Calculated properties

When monoclinic CoMn2S2O4 in No. 8 is calculated with rVV10, the density of states within about 0.4 eV of the Fermi level is 0.433 states/eV per atom, the spin polarisation near the Fermi level is 58.52 % and the largest spin moment on one atom is 2.599 μB.

When the (11-20) surface of RuIr3 in R-3m (4.0 Å film) is calculated with DFT-PBEsol, the density of states within about 0.2 eV of the Fermi level is 1.143 states/eV per atom.

When a (11-20)-oriented rhombohedral InSbSe2 surface in No. 166 (10.4 Å thick film) is calculated with DFT (r2SCAN), the surface energy is 0.35 J/m².

We ran PBEsol+DMFT on Cs2Fe2I5Br in Cm and found that its largest lasting moment of a d shell in the paramagnet is 3.814 μB and its largest instantaneous moment of a d shell is 3.843 μB.

We ran HSE06+D3 on triclinic Sb6Se4S2Te3 in No. 2 and found that its hole mass (harmonic mean over directions) is 0.417 m_e.

We ran SevenNet-l3i5 (machine-learned potential) on orthorhombic Ti4MgN5 in No. 71 and found that its bulk modulus is 272 GPa.

When Ni4Cu in I4/mmm is calculated with DFT-PBEsol, the density of states within about 0.4 eV of the Fermi level is 1.363 states/eV per atom, the spin polarisation near the Fermi level is -56.62 %, the shear modulus (Hill average) is 95.49 GPa, the Young's modulus (Hill average) is 249.8 GPa, the largest spin moment on one atom is 0.642 μB and the Poisson's ratio (Hill average) is 0.308.

We ran hybrid DFT (HSE06) on Bi on the Te site in tetragonal TiCu4Te4 in No. 121 (sublattice concentration 1/16) (remark: doubtful: a missing or small moment may come from starting with too little spin, or none) and found that its calculated widest gap near the Fermi level is 0.944 eV, its calculated gap between filled and empty levels is 0.000 eV, its net spin moment of the cell is 0.000 μB and its largest spin moment on one atom is 0.000 μB.

When LaSb2 in P21/c is calculated with WC (remark: doubtful: it includes the strain energy of another functional's geometry), the energy of formation is -0.87 eV per atom. As measured, LaSb2 (Cmce) has a formation enthalpy of -276 kJ/mol (300 K, direct-reaction isoperibol calorimetry).

We ran hybrid DFT (HSE06) on a (1 0 0)-oriented tetragonal Ga2ZnPt2 surface in No. 127 (10.4 Å thick film) (remark: doubtful: it includes the strain energy of another functional's geometry) and found that its surface energy is 1.61 J/m².

When Ti3Pt2NiSi3 in P3m1 is calculated with DFT-PBEsol, the elastic constant C13 is 111.4 GPa, the elastic constant C33 is 308.3 GPa, the elastic constant C44 is 74.23 GPa, the Poisson's ratio (Hill average) is 0.304, the longitudinal speed of sound in a polycrystal is 5.950 km/s and the transverse speed of sound in a polycrystal is 3.157 km/s.

We ran hybrid DFT (HSE06) on CdZn4Te5 in Cm and found that its calculated smallest direct gap is 1.955 eV.

When a neutral Cu vacancy defect in triclinic Zn10Cu2La in No. 2 (26-atom supercell, referenced to the pure elements) is calculated with r2SCAN+D3(BJ)-ATM, the defect formation energy is 1.21 eV.

When the (001) surface of HfTi4C2N3 in C2/m (14.5 Å film) is calculated with DFT (r2SCAN), the surface energy is 2.50 J/m².

When a (0 0 1)-oriented monoclinic RbBS3 surface in No. 14 (8.4 Å thick film) is calculated with r2SCAN+D3(BJ), the electron affinity is 2.31 eV.

When Pb substituting for Bi in Bi2InS4Cl in C2/m (1 in 6) is calculated with DFT (r2SCAN), the net spin moment of the cell is 0.926 μB and the largest spin moment on one atom is 0.150 μB.